alpha-Ti (P6$_{3}$/mmc, #194), +0.5% biaxial strain in the (0001) plane; GGA-PBEsol; mean atomic volume 16.8 A^3/atom [experiment: unstrained Ti (P63/mmc): volume = 17.66 Å³/atom (diffraction)]
ordered NiGe$_{0.5}$Si$_{0.5}$ (Pmn2$_{1}$, #31), +2% biaxial strain in the (001) plane; SevenNet-l3i5 (machine-learned potential); mean atomic volume 13.0 A^3/atom
In$_{2}$Ga$_{3}$AlAs$_{6}$ (Cm, #8); GGA-PBEsol; mean atomic volume 24.5 A^3/atom
LuTaO$_{4}$ (P2$_{1}$/c, #14); SevenNet-0 (machine-learned potential); mean atomic volume 12.5 A^3/atom [experiment: LuTaO4 (P2/c): volume = 11.92 Å³/atom (diffraction)]